Calculated properties

* MoMnGe₂ (#4): MACE-MPA-0 (machine-learned potential) shear modulus (Hill average) 58.40 GPa, Young's modulus (Hill average) 149.6 GPa
* rock-salt InN (Fm-3m): PBE (remark: without LO-TO splitting) highest zone-center phonon 250 cm⁻¹; vs experimental value: InN (F-43m): highest zone-centre phonon = 457 cm⁻¹ (film, Raman scattering)
* Sn₂SSe, two-dimensional crystal, -1.2% uniaxial strain along the shortest lattice vector: HSE06@PBE electron affinity 3.3 eV
* AlIr₂Mg (#225): MS2 density of states within about 0.2 eV of the Fermi level 0.291 states/eV per atom, mean Fermi velocity 9.161 10⁵ m/s
* Si6C5Ge (Cm), +2.4% biaxial strain in the (001) plane: PET-OMAD-S (machine-learned potential) energy relative to the unstrained cell 16.79 meV/atom, mean in-plane stress, positive in tension 9.222 GPa
* AgK₅Te₃ (#189): HSE06@PBE calculated band gap 1.9 eV
* Zn₄MgO₅ (#44), +2.4% uniaxial deformation along [010]: PBEsol electron effective mass 0.18 electron masses
* Ge₂Ga₂O₅ (#164), at p = 0.5 GPa: rev-vdW-DF2 electron effective mass 0.96 electron masses
* AlInNSb (#160), +4.5% shear, axes [0001] and [11̄00]: PBE density of states within about 0.2 eV of the Fermi level 0.246 states/eV per atom, energy relative to the unstrained cell 3.041 meV/atom, shear stress 0.966 GPa
* AlIn5N6 (P31m): PET-MAD-S 1.6 (machine-learned potential) formation energy -0.4 eV per atom
* WNb (#67): PBEsol volume 16 Å³ per atom
* AlNiRuTi (#99): PBEsol lowest optical phonon at the zone centre (negative if imaginary) 171.1 cm⁻¹